DFT results

In$_{3}$Cd$_{2}$Li$_{3}$ (R3m) by DFT-r2SCAN => G 10 GPa, E-modulus 27 GPa
AlOs$_{2}$Tb$_{2}$ (Immm) by DFT-r2SCAN => G 37 GPa, E-modulus 102 GPa
KI$_{3}$ (Pnma) by DFT-r2SCAN => G 4 GPa, E-modulus 9 GPa
CuBiOTe (P4/nmm) by DFT-r2SCAN => G 22 GPa, E-modulus 60 GPa
Sn$_{4}$Ni$_{3}$ (C2/m) by DFT-PBEsol => G 55 GPa, E-modulus 143 GPa [expt.: shear modulus = 50 GPa (293 K, from Young's modulus and Poisson's ratio measured in compression), Young's modulus = 148 GPa (nanoindentation)]
Al$_{5}$Mn$_{3}$ (I4/mmm) by DFT-r2SCAN => G 83 GPa, E-modulus 195 GPa
ThTi2O6 (C2/m) by r²SCAN+rVV10 => G 70 GPa, E-modulus 183 GPa
Fe$_{5}$P$_{4}$O$_{16}$ (P$\bar{1}$) by r²SCAN+U => G 44 GPa, E-modulus 111 GPa
KGdTe2 (R-3m) by DFT-r2SCAN => G 19 GPa, E-modulus 46 GPa
Mo$_{2}$SbS$_{2}$ (P2$_{1}$/m) by DFT-r2SCAN => G 53 GPa, E-modulus 133 GPa
Ni$_{3}$Zn$_{2}$SbO$_{8}$ (R$\bar{3}$m) by DFT-r2SCAN => G 69 GPa, E-modulus 184 GPa
Bi$_{2}$MnSc$_{6}$ (P$\bar{6}$2m) by DFT-r2SCAN => G 38 GPa, E-modulus 95 GPa
YAuIn (P-62m) by DFT-r2SCAN => G 41 GPa, E-modulus 108 GPa
AlZn$_{7}$Sr$_{2}$ (P$\bar{4}$m2) by DFT-r2SCAN => G 28 GPa, E-modulus 71 GPa
ZrCuKSe$_{3}$ (Cmcm) by DFT-r2SCAN => G 23 GPa, E-modulus 57 GPa
YZr3N4 (Pm-3m) by DFT-r2SCAN => G 161 GPa, E-modulus 395 GPa